r2SCAN predicts that CuGaGe (F-43m) has a mean atomic volume of 16.3 Å3/atom. PBEsol predicts that GaAlS3 (Cc) (+1.5% uniaxial strain along [001]) has a mean atomic volume of 21.5 Å3/atom. HSE06+D3(BJ) gives 2H-vanadium(IV) telluride (P6_3/mmc) a mean atomic volume of 23.5 Å3/atom. As measured, VTe2 (C2/m) has a volume of 24.47 Å³/atom (diffraction). r2SCAN predicts that SrCaAgSb (F-43m) has a mean atomic volume of 29.1 Å3/atom. LDA gives reidite (zirconium(IV) silicate) a mean atomic volume of 9.5 Å3/atom. In the lab, it shows a volume of 9.81 Å³/atom (diffraction). PBEsol predicts that CaNiPt2Al2 (Cmmm) has a mean atomic volume of 16.4 Å3/atom. LDA predicts that CsAu (P-6m2) has a mean atomic volume of 39.8 Å3/atom. In experiments on CsAu (Pm-3m), the volume is 38.71 Å³/atom (diffraction). AM05 predicts that MgYNi2Bi2 (P-3m1) has a mean atomic volume of 19.7 Å3/atom. PBEsol gives AlBN2 (Pmn2_1) (pressurized to 12 GPa) a mean atomic volume of 7.7 Å3/atom. r²SCAN+D3(BJ) predicts that β-CuCNS (P6_3mc) has a mean atomic volume of 16.6 Å3/atom. When CuCNS (Pbca) is measured, the volume is 16.53 Å³/atom (diffraction). SevenNet-0 (machine-learned potential) gives Mo3N2 (R-3m) a mean atomic volume of 11.4 Å3/atom. r2SCAN predicts that B3 beryllium selenide has a mean atomic volume of 17.2 Å3/atom. PBEsol gives Ca2Rh3Cu (R-3m) a mean atomic volume of 16.9 Å3/atom. PBEsol predicts that BaRuN (P4_2/mmc) has a mean atomic volume of 20.2 Å3/atom. r²SCAN+D3(BJ)-ATM gives AlScIn2N4 (C2/m) a mean atomic volume of 11.2 Å3/atom. PBEsol gives MoPd4 (I4/m) (under biaxial strain of +1% in the (001) plane) a mean atomic volume of 14.6 Å3/atom.